Calculated properties

r²SCAN+D3(BJ)+SOC run on SiSn (P63mc), -0.5% biaxial strain in the (0001) plane finished: volume = 27 Å³ per atom
AM05+U run on ordered Mg0.25Zn0.5Cd0.25Te (Pm) finished: volume = 31 Å³ per atom
HSE06 run on AlMn2B2 MAB phase (Cmmm), -1% uniaxial deformation along [100] finished: volume = 9 Å³ per atom; vs measured: unstrained AlMn2B2 (Cmmm): volume 9.35 Å³/atom (diffraction)
HSE06 run on La2CuAu (R-3m), on the lattice of La2PtAu finished: computed band gap = 0.0 eV
r2SCAN run on fct PtCo (remark: without LO-TO splitting) finished: highest zone-center phonon = 208 cm⁻¹
r2SCAN run on ordered In0.4Al0.6N (R-3m) finished: computed smallest direct gap = 2.913 eV
r2SCAN run on SnCdAg2Te4 (I-42m) finished: volume = 34 Å³ per atom
PET-OMat-S (machine-learned potential) run on Ag4ZrY (Cmmm) finished: formation energy = -0.2 eV per atom